HSE06 predicts that Hf4RuCo [I422] has an average DOS within approximately ±0.2 eV of the Fermi level of 0.605 states/eV per atom, a Hill-averaged shear modulus G_H of 42.94 GPa, a VRH Young's modulus of 117.3 GPa, a single-crystal elastic constant C11 of 207.2 GPa, a single-crystal elastic constant C12 of 174.8 GPa and a single-crystal elastic constant C13 of 72.05 GPa. LDA gives ordered Hg0.5Zn0.5Te [Cm] a ΔH_f of -0.26 eV/atom. r2SCAN+D3(BJ) predicts that H5NBr2 [Imm2] (under an applied pressure of 2 GPa) (remark: without LO-TO splitting) has a top zone-centre optical mode of 3264 cm^-1. PET-OMAD-S (machine-learned potential) predicts that ScAlN2 [R-3m] (at 2.5 GPa) has a minimum optical phonon frequency ω_min at the Γ point (imaginary modes negative) of 218.3 cm^-1, a lattice thermal conductivity (κ_xx + κ_yy + κ_zz)/3 at 300 K of 26.27 W/(m K), a lattice thermal conductivity perpendicular to the c axis at 300 K of 26.87 W/(m K), a lattice thermal conductivity in the c direction at 300 K of 25.06 W/(m K) and a κ_l,avg (300 K, no isotope scattering) of 26.27 W/(m K). In experiments on unstrained Pt2Si (α, ZrH2 type, I4/mmm), the density is 15.196 g/cm³ (at 34 at.% Si, X-ray density). In experiments on unstrained Pt2Si (I4/mmm), a = 3.948, c = 5.963 Å (diffraction). r2SCAN gives Pt2Si [I4/mmm] ((100) plane strained biaxially by -2.4%) a c of 5.821 Å, a theoretical density of 15.27 g/cm3, a ⟨d_NN⟩ of 2.423 Å, a shortest Si nearest-neighbour distance of 2.423 Å, a longest Si bond length in the first coordination shell of 2.488 Å and an ε_⊥ (normal to the (100) plane) of 3.007 %. r2SCANh predicts that GaNbO4 [F-43m] (+1.5% strain applied along the [110] axis) has a calculated band-gap energy of 6.40 eV. TASK gives VBiO5 [C2/c] (+1.5% biaxial (001) strain at constant perpendicular cell length) a calculated direct gap E_g,dir of 1.404 eV. HSE06 gives FePdPt2 [P4/mmm] a minimum optical phonon frequency ω_min at the Γ point (imaginary modes negative) of 112.8 cm^-1. In the lab, unstrained Bi2O3 (P21/c) shows a band gap of 2.8 eV (approximate). r2SCANh+SOC gives HP-Bi2O3 [P31c] ((10-10) plane strained biaxially by +1.6%) a calculated band-gap energy of 2.72 eV. PET-MAD-S 1.6 (machine-learned potential) gives Cd2Pd3Si [R-3m] a volume per atom of 16.5 Å3/atom. rev-vdW-DF2 gives Nb2SeS3 [P-3m1] an average DOS within approximately ±0.4 eV of the Fermi level of 0.537 states/eV per atom. LDA gives BaMn2PAs [I4mm] a net spin moment of 0.55 Bohr magnetons per atom. r2SCAN predicts that MgCuIn [F-43m] has a theoretical density of 5.619 g/cm3, a ⟨d_NN⟩ of 2.689 Å, an a-axis length of 6.211 Å and an average distance from the Cu site to its 8 nearest neighbors of 2.689 Å. In experiments on Ca3SiO (Pnma), the volume is 20.98 Å³/atom (diffraction). PET-OMAD-S (machine-learned potential) predicts that Ca3SiO [Imma] has a volume per atom of 20.2 Å3/atom. MACE-MPA-0 (machine-learned potential) gives TaPdSi [P-62m] a minimum optical phonon frequency ω_min at the Γ point (imaginary modes negative) of 85.29 cm^-1. Measurements on unstrained Ba3Sc2Cu2O5S2 (I4/mmm) find a band gap of 3.24 eV (powder, diffuse reflectance). r2SCAN gives Ba3Sc2Cu2O5S2 [I4/mmm] (-1.5% strain applied along the [001] axis) a calculated direct gap E_g,dir of 1.994 eV. PBEsol gives CdZrZn [P4/nmm] an average DOS within approximately ±0.4 eV of the Fermi level of 0.514 states/eV per atom and a maximum zone-centre vibrational frequency of the computational cell of 206.8 cm^-1. LDA predicts that CoPt2Ni [P2/m] (+1.2% biaxial strain in the (001) plane) has an average DOS within approximately ±0.2 eV of the Fermi level of 1.315 states/eV per atom, a mean Fermi velocity ⟨v_F⟩ of 2.914 10⁵ m/s, a spin polarization near the Fermi level of -64.53 %, a largest atomic spin magnetic moment of 1.810 Bohr magnetons, an E_strained − E_unstrained of 5.625 meV/atom and an average of the two in-plane principal stresses (tension taken as positive) of 5.865 GPa. r2SCAN+D3(BJ) gives ZrSHCl [R3m] a volume per atom of 16.9 Å3/atom. HSE06 gives V3Zn6Al2Ga [C2/m] a volume per atom of 13.9 Å3/atom. r2SCAN gives LiTiRhPb [F-43m] (+0.5% strain applied along the [001] axis) an E_strained − E_unstrained of 0.103 meV/atom and a uniaxial stress (tension positive) of 0.412 GPa. WC predicts that TaVMn [Imma] (remark: doubtful: it includes the strain energy of another functional's geometry) has a ΔH_f of -0.24 eV/atom. PBEsol predicts that MgCd2Zn3Se6 [P3m1] has a hole effective mass (harmonic mean over directions) of 0.288 m_e, a Hill-averaged shear modulus G_H of 19.56 GPa, a VRH Young's modulus of 52.55 GPa, a single-crystal elastic constant C11 of 81.27 GPa and a single-crystal elastic constant C12 of 43.68 GPa. PBEsol predicts that Y6Pb3O2 [I4/mmm] has a ΔH_f of -1.51 eV/atom.